First-principles data

Pt₇Ag₅ in P2/m | DFT-PBEsol | volume per atom 15.5 Å3/atom
1T'-tantalum(IV) telluride | HSE06+D3(BJ) | volume per atom 24.1 Å3/atom; vs experiment: volume 26.32 Å³/atom (diffraction)
RhTaO₄ in P2/c | DFT (r2SCAN) | volume per atom 11.0 Å3/atom
indium(II) sulfide (InS) in R3̄m | r²SCAN+D3(BJ) | volume per atom 26.5 Å3/atom; vs experiment: InS (Pnnm): volume 23.29 Å³/atom (diffraction)
Co₂NiPt₂ in Amm2 | DFT-PBEsol (remark: doubtful: it relaxed to a cell whose proportions differ from the given one's by over 8%) | volume per atom 12.5 Å3/atom
ordered Ba₀.₅Sr₀.₅InP in Imma | DFT-PBEsol | volume per atom 29.7 Å3/atom
RbCrVCl₆ in P312 | MACE-MPA-0 (machine-learned potential) | volume per atom 29.3 Å3/atom
ZrFeGa in P6̄2m | DFT (r2SCAN) | volume per atom 15.3 Å3/atom
RhPd₈ in I4/mmm | DFT (r2SCAN) | volume per atom 14.8 Å3/atom
molybdenum monophosphide (MoP) in Pnma | DFT (r2SCAN) | volume per atom 14.5 Å3/atom; vs experiment: MoP (P-6m2): volume 14.35 Å³/atom (diffraction)
BaRu₂Sb₂ in Fmmm | DFT (r2SCAN) | volume per atom 24.6 Å3/atom
Nb₂Co₂In in P4/mbm | PET-OMat-S (machine-learned potential) | volume per atom 15.6 Å3/atom
Ta6NbWC4N4 in Fmm2 | PET-OMAD-S (machine-learned potential) | volume per atom 10.8 Å3/atom
KAg₂SbSe₄ in I4̄2m | PET-OMAD-S (machine-learned potential) | volume per atom 28.0 Å3/atom
MgSc₂Pd₃ in P4/mmm | DFT-PBEsol | volume per atom 16.9 Å3/atom
Rb2NaIrBr6 in P-3m1 | DFT-PBEsol | volume per atom 32.8 Å3/atom
zircon-type ScVO4 in I41/amd | TM | volume per atom 11.9 Å3/atom; vs experiment: volume 11.79 Å³/atom (296 K, diffraction)
FeCo₃ in R3̄m | SevenNet-0 (machine-learned potential) | volume per atom 10.0 Å3/atom
Pt₆Cu₂Zn in Fmmm | HISS | volume per atom 14.2 Å3/atom
Pd₄AuCu in P4/mmm | DFT-PBEsol | volume per atom 14.4 Å3/atom
BaPtPdAl₂ in Cmme | DFT-PBEsol (remark: doubtful: it relaxed to a cell whose proportions differ from the given one's by over 8%) | volume per atom 20.5 Å3/atom
BaSr₂Au₆ in P6/mmm | DFT-PBEsol | volume per atom 25.3 Å3/atom
Hf4Zr8Ag3Au in I4/mmm | SevenNet-l3i5 (machine-learned potential) | volume per atom 21.6 Å3/atom
H₄NI in P4/nmm | HSE06+D3 | volume per atom 13.8 Å3/atom